Simulation summary

We ran r²SCAN on O5 Sn1 W1 (space group No. 8) (+1.5% biaxial strain in the (001) plane) and found that its E$_{strain}$ is 4.091 meV per atom and its mean in-plane normal stress in the tension-positive convention is 3.590 GPa.

When Cs2 Mg1 O6 S2 (space group No. 166) is calculated with MACE-MPA-0+D3(BJ) (machine-learned potential), the elastic constant C$_{44}$ is 19.22 GPa, the Poisson's ratio (Hill) is 0.283, the speed of sound (longitudinal, polycrystalline) is 4.327 km/s, the transverse sound velocity v$_t$ of the polycrystalline aggregate is 2.382 km/s and the Debye temperature from elastic constants is 308.7 K.

We ran PBEsol on GeSi7 (space group P-43m) (-1.5% biaxial strain in the (001) plane) and found that its density ρ is 2.801 g/cm^3, its nearest-neighbor distance averaged over all atoms is 2.345 Å, its d$_{min}$(Ge–first shell) is 2.373 Å, its longest Ge bond length in the first coordination shell is 2.373 Å and its out-of-plane strain normal to (001) is 1.185 %.

We ran PET-OMat-S (machine-learned potential) on Cs1 Sb1 (space group No. 194) and found that its cell volume per atom is 78.0 Å³/atom. As measured, Cs1 Sb1 (P212121) has a volume of 46.16 Å³/atom (diffraction).

We ran GW (G0W0@PBE) on cubic KNbO$_3$ and found that its calculated band gap E$_g$ is 2.49 eV.

When Ge1 O2 Sn1 (space group No. 129) is calculated with rev-vdW-DF2 (remark: without LO-TO splitting), the highest-frequency Γ mode without LO–TO splitting is 523 cm⁻¹.

When Hg2SSe (space group P3m1) (+2% uniaxial strain along [0001]) is calculated with PET-OMat-S (machine-learned potential) (remark: without LO-TO splitting), the highest-frequency Γ mode without LO–TO splitting is 221 cm⁻¹.

When Na2Sr2CS (space group P-6) (-1.5% uniaxial strain along [0001]) is calculated with SevenNet-l3i5+D3(BJ) (machine-learned potential), the cell volume per atom is 20.9 Å³/atom.